Simulation summary

[r²SCAN] ThTc2O6 (space group R32): volume = 12.9 Å³/atom
[r²SCAN] CaAl2O6Te (space group R3): volume = 10.6 Å³/atom
[r²SCAN] Na12BaSr4 (space group P-6m2): volume = 44.6 Å³/atom
[r2SCAN+U] MnGeF8 (space group Imm2): volume = 11.2 Å³/atom
[GGA-PBE] LuIr5 (space group F-43m): volume = 16.6 Å³/atom
[r2SCAN+rVV10] PbAgI3 (space group P-31m): volume = 38.5 Å³/atom
[GGA-PBE] CrY2Te4 (space group P2/m): volume = 30.9 Å³/atom
[GGA-PBE] Mg3Ag2S4 (space group I222): volume = 23.6 Å³/atom
[GGA-PBE] TbB4 (space group P4/mbm), no spin: volume = 10.2 Å³/atom; vs lab value: TbB4 (P4/mbm): volume = 10.22 Å³/atom (diffraction)
[r2SCAN+rVV10] HfCaCl6 (space group P312): volume = 28.4 Å³/atom
[HSEsol] Al2HgSe4 (space group I-42m): volume = 24.9 Å³/atom; vs lab value: Al2HgSe4 (I-4): volume = 24.99 Å³/atom (diffraction)
[r²SCAN] Cd3AsBr3 (space group P-4m2): volume = 31.2 Å³/atom
[r2SCANh] LiAsO3 (space group Pnna): volume = 8.8 Å³/atom; vs lab value: LiAsO3 (R-3): volume = 9.48 Å³/atom (diffraction)
[r²SCAN] OsCrO4 (space group Cmmm): volume = 10.2 Å³/atom
[GGA-PBE] UAsTe (space group I4/mmm): volume = 25.1 Å³/atom; vs lab value: volume = 24.74 Å³/atom (diffraction)
[GGA-PBE] ZrPH (space group P63/mmc): volume = 13.0 Å³/atom
[r²SCAN] Ag2MgPm (space group R-3m): volume = 22.1 Å³/atom
[r2SCAN+rVV10] YLiRb2Br6 elpasolite (space group Fm-3m): volume = 32.0 Å³/atom
[r2SCAN+rVV10] β-NaFeO2-type InLiS2: volume = 22.5 Å³/atom; vs lab value: volume = 22.43 Å³/atom (diffraction)
[r2SCAN+rVV10] ferroelectric CsH2PO4: volume = 14.1 Å³/atom; vs lab value: volume = 14.64 Å³/atom (diffraction)
[GGA-PBE] CrZn (space group Pm-3m): volume = 14.3 Å³/atom
[GGA-PBE] NaHP2O6 (space group P-1): volume = 15.2 Å³/atom
[r²SCAN] NbVCN (space group P-3m1): volume = 9.9 Å³/atom
[r²SCAN] ZnBiO2Cl (space group P4mm): volume = 17.9 Å³/atom
[r²SCAN] cubic WCdPb2O6: volume = 14.1 Å³/atom
[r²SCAN] TlHgBa4LiF (space group Imm2), NM calculation: volume = 36.9 Å³/atom
[r²SCAN] TaGaO4 (space group P21212): volume = 10.7 Å³/atom
[r2SCAN+U] Li4Fe5P6O24 (space group P-1): volume = 11.5 Å³/atom
[r2SCAN+rVV10] MnSb2Se4 (space group P-3m1): volume = 26.7 Å³/atom
[r2SCAN+U] TiBaF6 (space group R-3m): volume = 14.3 Å³/atom
[GGA-PBE] Y2KAsTe2 (space group P-3m1): volume = 31.7 Å³/atom
[r²SCAN] KNb3O6 (space group P-62m): volume = 15.5 Å³/atom